Simulation summary

NbTe$_2$ (niobium telluride), two-dimensional (2D) nanosheet
functional: DFT (PBEsol)
electron work function: 4.69 eV

Cd2AsI (space group R3m)
functional: DFT (PBE)
compression modulus: 15 GPa

Ag$_2$Mn$_3$VO$_8$ (silver manganese vanadium oxide) (space group R$\bar{3}$m, rhombohedral)
functional: PET-OMat-S (machine-learned potential)
remark: without LO-TO splitting
highest-frequency Γ mode without LO–TO splitting: 579 cm-1

Bi$_2$Sc$_2$Se$_3$Te$_3$ (space group Cm, monoclinic), P = 3 GPa
functional: PBE+D3(BJ)
longest Se bond length in the first coordination shell: 3.416 Å
ΔV/V: -11.68 %

RuFeBr$_6$ (ruthenium iron bromide), two-dimensional (2D) nanosheet, -0.8% in-plane biaxial strain
functional: DFT (PBE)
density of states within about 0.2 eV of the Fermi energy: 1.165 states/eV per atom
spin polarization ratio near the Fermi energy: -0.99 %
highest spin moment of any atom: 3.510 Bohr magnetons

Pd-Ni compound Pd$_3$Ni$_4$ (space group R$\bar{3}$m, rhombohedral), antiferromagnetic order between adjacent (11$\bar{2}$0) planes
functional: DFT (PBEsol)
V/N: 12.4 Å3/atom

ScAlO$_3$ (scandium aluminum oxide) (space group R3c, rhombohedral), under uniaxial strain of +2.4% in the [11$\bar{2}$0] direction
functional: rigid-ion Morse (force field)
V/N: 10.1 Å3/atom
measured: unstrained ScAlO3 (Pnma): volume 9.30 Å³/atom (283 K, diffraction)

ordered Nb$_{0.5}$Ta$_{0.5}$N (space group P$\bar{3}$m1, trigonal)
functional: DFT (PBEsol)
theoretical bandgap energy: 0.00 eV